CoNiZn2 in Fm-3m, (110) surface, 8.0 Å film / BEEF-vdW / net magnetization: 0.11 Bohr magnetons per atom
MgTe in F-43m / DD-r²SCANH / calculated width of the largest electronic gap close to EF: 4.101 eV / calculated gap between the highest occupied and lowest unoccupied levels: 4.101 eV [expt.: band gap 3.5 eV (quoted in the Experimental column of Table 1)]
CoScBN in P4/nmm, bismuth atom occupying a scandium lattice site, sublattice concentration 1/8 / optB86b-vdW / density of states within about 0.4 eV of the Fermi energy: 0.348 states/eV per atom
GaZr3O in Cmcm / DFT-r2SCAN / V/N: 17.0 Å³/atom
ZrNi6Ge6 in P-31m, Al substituting for Ge (site 2 of 3), 1 in 18 / DFT-HSE06 (remark: doubtful: it includes the strain energy of another functional's geometry) / ΔE_sub: -0.69 eV
ordered Ta0.75Nb0.25S2 in R-3m / rVV10 / V/N: 20.4 Å³/atom
MgCa4 (110) surface in I4/m, 13.6 Å thick layer / DFT-r2SCAN / workfunction: 2.86 eV
Zn4HgCdS6 in P3m1, neutral zinc vacancy defect (site 3 of 4), vs. pure elements, 36 atoms/cell / MACE-MPA-0+D3(BJ) (machine-learned potential) / ΔEf: 3.61 eV
Zr5Te6 in P-3m1 / r²SCAN+D3(BJ)-ATM / density of states within about 0.4 eV of the Fermi energy: 0.547 states/eV per atom
NiBa3O4 in R-3c, rubidium atom occupying a barium lattice site, sublattice concentration 1/12 / DFT-HSE06 (remark: doubtful) / calculated width of the largest electronic gap close to EF: 1.887 eV
Ge5Si in P21/m, (100) surface, 13.8 Å film, hydrogen-capped / WC / valence band maximum below the vacuum level: 4.45 eV
Sr2MgPd4Si3 in P-4m2, Ge substituting for Si (4-fold site), 1 in 12 / DFT-HSE06 / ΔE_sub: -0.18 eV
FeMn3Hf2 in R-3m, nickel atom occupying a manganese lattice site, sublattice concentration 1/12 / DFT-PBEsol / density of states within about 0.4 eV of the Fermi energy: 1.155 states/eV per atom / spin polarization around the Fermi energy: 7.63 % / total magnetic moment per cell: 12.21 Bohr magnetons / maximum site-projected spin moment: 1.457 Bohr magnetons
MoSi2-type PdTi2 in I4/mmm, tantalum atom occupying a titanium lattice site, sublattice concentration 1/18 / PBEsol+DMFT / highest long-lived on-site d-electron moment in the paramagnetic (PM) phase: 0.126 Bohr magnetons / max. d-shell μ_inst: 1.666 Bohr magnetons
AlGa2Ta (100) surface in I4/mmm, 15.2 Å thick layer / DFT-r2SCAN / average nearest-neighbor distance ⟨dNN⟩: 2.686 angstrom / slab thickness d between the centres of the outermost atoms: 13.51 angstrom / shortest interatomic distance: 2.634 angstrom
TiHf2S4Se2, neutral sulfur vacancy defect (next to 3 Hf) in a sheet, 27-site supercell / PBEsol+SOC / total magnetic moment per cell: 0.028 Bohr magnetons / maximum site-projected spin moment: 0.045 Bohr magnetons
InRu4Nb3 in R-3m, cobalt atom occupying a ruthenium lattice site (next to 1 In, 7 Nb and 6 Ru), sublattice concentration 1/16 / DFT-HSE06 / density of states within about 0.4 eV of the Fermi energy: 0.399 states/eV per atom
Co2Ga2Ge in P-3m1, (10-10) surface, 3.4 Å film / DFT-HSE06 (remark: doubtful) / workfunction: 4.37 eV
GaIn2P2As in Cm, neutral indium vacancy defect (site 4 of 4), 36-site supercell / OFR2 (remark: doubtful: the moment doesn't fit the electron count, so bands are partly filled on this k-mesh) / calculated width of the largest electronic gap close to EF: 0.346 eV / calculated gap between the highest occupied and lowest unoccupied levels: 0.000 eV
MgCuAs in P63mc, (10-10) surface, 7.1 Å film / HSEsol / calculated direct band gap: 0.703 eV
ZnCu6Au5 in Immm, gallium atom occupying a gold lattice site (site 2 of 3), sublattice concentration 1/15 / DFT-r2SCAN / density of states within about 0.4 eV of the Fermi energy: 0.282 states/eV per atom
ordered In0.5Ga0.5N in Cm / DFT-r2SCAN / unit-cell edge length a: 22.48 angstrom / b-axis length: 3.349 angstrom / cell parameter along the c axis: 5.877 angstrom
SnO2 in Fd-3m, (001) surface, 11.2 Å film / DFT-r2SCAN / average nearest-neighbor distance ⟨dNN⟩: 2.076 angstrom / slab thickness d between the centres of the outermost atoms: 9.370 angstrom / shortest interatomic distance: 2.013 angstrom
NbCs2Cl4I2 in I4/mmm / DFT-PBEsol / compression modulus: 11 GPa